DFT results

compound, space group, system, experiment, method, remark, result
Sr2YCu3O6, -, "(101) film, about 11 Å thick (on the ordered crystal's own axes), with Au for the outermost Cu", -, HSE06, -, DOS within ~0.2 eV of EF 0.096 states/eV per atom; spin polarisation near the Fermi level 64.91 %; largest atomic spin magnetic moment 0.705 μ_B
Ba4Mg5Y(110), "P4/mmm, #123", film 11.6 angstroms in thickness, -, r2SCAN, -, DOS within ~0.2 eV of EF 1.094 states/eV per atom
Hf4AlP, I422, -, -, HISS, -, DOS within ~0.2 eV of EF 0.267 states/eV per atom
La5RuTe4, "I4/m, #87", -, -, vdW-DF3-opt2, -, DOS within ~0.2 eV of EF 0.824 states/eV per atom
Ta4Rh5In(110), "P4/mmm, #123", film 4.1 angstroms in thickness, -, r2SCAN, -, DOS within ~0.2 eV of EF 0.749 states/eV per atom
NbPdGa(110), "I4mm, #107", film 8.2 angstroms in thickness, -, HSE06, -, DOS within ~0.2 eV of EF 0.498 states/eV per atom
CoCrP2(001), "P21/m, #11", film 5.8 angstroms in thickness, -, LDA, -, DOS within ~0.2 eV of EF 0.928 states/eV per atom; spin polarisation near the Fermi level -8.08 %; largest atomic spin magnetic moment 0.923 μ_B
Co2Ni3Cu(0001), "P-3m1, #164", film 18.2 angstroms in thickness, -, r2SCAN, -, DOS within ~0.2 eV of EF 0.886 states/eV per atom; spin polarisation near the Fermi level -71.93 %; largest atomic spin magnetic moment 2.008 μ_B
V5Cr4Zn, P4/mmm, "(110) surface, 4.1 Å film", -, PBEsol, -, DOS within ~0.2 eV of EF 1.272 states/eV per atom
Ca3Mg2In2(001), "Immm, #71", film 10.5 angstroms in thickness, -, HSE06, -, DOS within ~0.2 eV of EF 0.476 states/eV per atom
FeIr8, I4/mmm, "(100) surface, 8.1 Å film", -, r2SCAN, doubtful, DOS within ~0.2 eV of EF 1.090 states/eV per atom; spin polarisation near the Fermi level -3.21 %; largest atomic spin magnetic moment 3.151 μ_B
cementite-type Cr3C(001), -, film 8.9 angstroms in thickness, -, PBEsol, -, DOS within ~0.2 eV of EF 0.844 states/eV per atom
Pd6SiSb2(10-10), "P-62m, #189", film 6.0 angstroms in thickness, -, r2SCAN, -, DOS within ~0.2 eV of EF 0.494 states/eV per atom
trigonal barium disilicide, "P-3m1, #164", -, -, r2SCAN, -, DOS within ~0.2 eV of EF 0.277 states/eV per atom; average electron speed at the Fermi level 5.694 10⁵ m/s
La6In2Sb, -, "(10-10) surface slab, with a thickness of about 8 Å, orientation given in the ordered crystal's own axes", -, r2SCAN, -, DOS within ~0.2 eV of EF 1.629 states/eV per atom
Sr2CuO2ClI(100), "I4mm, #107", film 9.9 angstroms in thickness, -, HSE06, -, DOS within ~0.2 eV of EF 0.189 states/eV per atom
silver (Ag), -, -, -, r2SCAN+SOC, -, DOS within ~0.2 eV of EF 0.260 states/eV per atom; average electron speed at the Fermi level 14.69 10⁵ m/s
In5Te2SeS2(11-20), "R-3m, #166", film 4.1 angstroms in thickness, -, rev-vdW-DF2, doubtful, DOS within ~0.2 eV of EF 0.112 states/eV per atom
Zr5Fe4Rh(101), "P4/mmm, #123", film 6.2 angstroms in thickness, -, LDA, -, DOS within ~0.2 eV of EF 1.115 states/eV per atom; spin polarisation near the Fermi level -15.28 %; largest atomic spin magnetic moment 2.265 μ_B
Ni3AuInBi, P3m1, "(11-20) surface, 6.6 Å film", -, r2SCAN, -, DOS within ~0.2 eV of EF 0.688 states/eV per atom
IrNi3(110), "P4/mmm, #123", film 5.5 angstroms in thickness, -, r2SCAN+rVV10, -, DOS within ~0.2 eV of EF 1.396 states/eV per atom; spin polarisation near the Fermi level -52.24 %; largest atomic spin magnetic moment 0.908 μ_B
Ca2Mn2P2N, "C2/m, #12", -, -, HSE06, -, DOS within ~0.2 eV of EF 0.383 states/eV per atom
TaRu, -, "(010) surface slab, ca. 10 Å thick, outermost ruthenium exchanged for nickel", -, HSE12s, -, DOS within ~0.2 eV of EF 0.990 states/eV per atom
VNiGe, "P21/m, #11", -, -, HSEsol+SOC, -, DOS within ~0.2 eV of EF 0.386 states/eV per atom
ErPd2Si2, "I4/mmm, #139", -, "ordered moment = 8.2 μB (for Er, 166Er Mössbauer hyperfine field)", HSE06, -, DOS within ~0.2 eV of EF 0.384 states/eV per atom; spin polarisation near the Fermi level -4.52 %; largest atomic spin magnetic moment 3.022 μ_B
La6PSb5(010), "C2/m, #12", film 6.8 angstroms in thickness, -, r2SCAN, doubtful, DOS within ~0.2 eV of EF 0.503 states/eV per atom
BaAu2BiSb(100), "P4/nmm, #129", film 7.4 angstroms in thickness, -, HSE06, -, DOS within ~0.2 eV of EF 0.289 states/eV per atom
Ti3Zr2C2N3, "C2/m, #12", -, -, vdW-DF-cx, -, DOS within ~0.2 eV of EF 0.332 states/eV per atom
Ba4AuAg2(010), "C2/m, #12", film 12.0 angstroms in thickness, -, PBEsol, -, DOS within ~0.2 eV of EF 0.829 states/eV per atom
Rb3O4F, "I4/mmm, #139", -, -, PBEsol, -, DOS within ~0.2 eV of EF 1.362 states/eV per atom; GH 10.29 GPa; E_VRH 26.98 GPa; c11 40.55 GPa; c12 26.78 GPa; c13 8.18 GPa
MoRh2Cu, I4/mmm, -, -, PBEsol, -, DOS within ~0.2 eV of EF 0.570 states/eV per atom; average electron speed at the Fermi level 4.836 10⁵ m/s; GH 109.7 GPa; E_VRH 289.8 GPa; c11 351.6 GPa; c12 224.7 GPa
Lu2Ni2In, -, "(100) surface slab, ca. 7 Å thick, outermost lutetium exchanged for scandium", -, r2SCAN, -, DOS within ~0.2 eV of EF 0.615 states/eV per atom